First-principles data

As1 Ga3 Sb2 (space group I-4m2, tetragonal), at the lattice parameters of In3AsSb2; PBE; calculated energy gap 0.00 eV
Br1 Cu2 H3 O3 (space group R-3m, rhombohedral), at the lattice parameters of H3Cu2O3Cl; r2SCAN; calculated energy gap 0.00 eV
L10 AuAg, ε = +3% along [100], all other strain components zero; SCAN; calculated energy gap 0.00 eV
nickel(II) selenide (space group P42/mmc, tetragonal), uniaxially strained by +1.5% along [001]; LDA+SOC; calculated energy gap 0.00 eV
ordered W0.5Mo0.5S2 (space group P-6m2, hexagonal), +2% (0001) biaxial strain, out-of-plane dimension fixed; HSE06@PBE; calculated energy gap 1.19 eV [lab value: unstrained W0.5Mo0.5S2 (alloy, P63/mmc): band gap = 1.4 eV (photoluminescence at ambient conditions)]
ordered MgSn0.5Si0.5N2 (space group I-4, tetragonal), (001) biaxial strain, ε = +1.5%; HSE06@PBE; calculated energy gap 3.30 eV
Bi3 Sb1 (space group R3m, rhombohedral); MS2; calculated energy gap 0.00 eV
SnO2 (space group P42/nmc); vdW-DF-cx; calculated energy gap 0.46 eV [lab value: SnO2 (phase not stated): band gap = 3.6 eV (bulk, approximate)]